* Cs2SnBr4I2 (100) surface (No. 139), 11.9 Å film: GAM valence band maximum below the vacuum level 6.1 eV
* Sb2AsS2 (No. 12), substitutional Ni on the Sb site (Ni_Sb) (3-fold site), 1 in 12: HISS calculated largest Eg near the Fermi energy 0.744 eV, calculated E_gap (HOMO-LUMO) 0.000 eV, total magnetization of the cell 1 μ_B, largest local magnetic moment (spin contribution) 1.162 μ_B
* titanium tantalum silicide Ti2TaSi6 (No. 21), (001)-oriented surface, 19.6 Å film: DFT-LDA (remark: doubtful: it includes the strain energy of another functional's geometry) specific surface energy 2.3 J/m^2
* H2MnPCO6 (No. 12), substitutional As on the P site (As_P), 1 in 4: r2SCAN+rVV10 total magnetization of the cell 20 μ_B, largest local magnetic moment (spin contribution) 4.421 μ_B
* hafnium niobium tin sulfide HfNbSn2S8, neutral Sn monovacancy (V_Sn) (site 2 of 2) in a sheet, 36-atom cell: r²SCAN (remark: doubtful) work function Φ 6.6 eV
* H4MnO2Cl2 (C2/m), neutral H vacancy, 36-atom cell: r²SCAN (remark: not the ground state) calculated largest Eg near the Fermi energy 1.234 eV, calculated E_gap (HOMO-LUMO) 0.743 eV
* ordered Ta0.5Nb0.5Ru2Co (No. 123): r²SCAN lattice parameter a 3.795 Å, c 7.563 Å
* Fe-Ni compound Fe5Ni (No. 2): r²SCAN calculated bandgap 0.0 eV
* vanadium molybdenum boride VMo2B2 (No. 127): GGA-PBEsol cell volume per atom 11 Å³ per atom
* 1T-SnSe2 (P-3m1), Rh substituting for Sn, 1 in 9: HSE06+D3(BJ) calculated largest Eg near the Fermi energy 1.014 eV, calculated E_gap (HOMO-LUMO) 0.000 eV; vs experiment: undoped SnSe2 (1T layered hexagonal (trigonal), P-3m1): band gap 1.21 eV (77.6 K, scanning tunneling spectroscopy)
* Hf4Ti3CN6 (No. 160): r²SCAN N(E) within ~0.4 eV of EF 0.336 states/eV per atom
* ZrSn2Se6 (R-3), sheet, 1 layer: r²SCAN calculated smallest direct gap 0.936 eV
* ordered Sr0.5Ca0.5Te2 (100) surface (No. 125), 10.3 Å film: HSE valence band maximum below the vacuum level 5.3 eV
* Ca-Mg-Ga-Al compound CaMgGa2Al (No. 119), (100)-oriented surface, 8.5 Å film: PET-OMat-S (machine-learned potential) specific surface energy 0.8 J/m^2
* Ti-Co-Al compound Ti3Co2Al (No. 123): MACE-MPA-0 (machine-learned potential) bulk modulus 155 GPa
* Hf6CO2 (P-31m): r²SCAN formation enthalpy -1.5 eV/atom